Calculated properties

Task: estimate the PET-MAD-S 1.6 (machine-learned potential) result for Na₂AgCl₃ (space group No. 139).
Answer: average volume per atom 21.9 Å^3/atom

Experimentally, MgCuSb (F-43m) has a volume of 19.55 Å³/atom (diffraction).
Q: What does PET-OMat-S (machine-learned potential) give for half-Heusler MgCuSb (space group F-43m)?
A: The average volume per atom is 20.2 Å^3/atom.

Task: estimate the MACE-MPA-0 (machine-learned potential) result for MgSn5 (space group P-62m).
Answer: average volume per atom 26.5 Å^3/atom

Task: estimate the PBEsol result for SrCa3Ge2O8 (space group Amm2) (remark: doubtful: it relaxed to a cell whose proportions differ from the given one's by over 8%).
Answer: average volume per atom 12.0 Å^3/atom

In the lab, CdTiO3 (R-3) shows a volume of 11.85 Å³/atom (diffraction).
Q: What does PBEsol give for ilmenite cadmium titanate (space group No. 148)?
A: The average volume per atom is 11.8 Å^3/atom.

Task: estimate the PET-OMAD-S (machine-learned potential) result for MgLaAg₂ (space group No. 194).
Answer: average volume per atom 23.6 Å^3/atom

Q: What does HSE06 give for CuAgIn₁₂Bi₂ (space group No. 139)?
A: The average volume per atom is 25.8 Å^3/atom.

Q: What does PBEsol give for ordered Zr₃Se₀.₅S₁.₅ (space group No. 38)?
A: The average volume per atom is 19.2 Å^3/atom.